Computed values

Formula & Space group & Case & experimental value & Functional & Result \\
\hline
Ta2WS6 & Cm & - & - & PBE+D3(BJ) & calculated band-gap energy 0.00 eV \\
φ-AgIn$_2$ & I4/mcm & biaxial ε$_∥$ = -0.8%, (001) plane & unstrained AgIn2 (I4/mcm): volume = 22.17 Å³/atom (diffraction) & LDA & volume per atom 21.0 Å^3/atom \\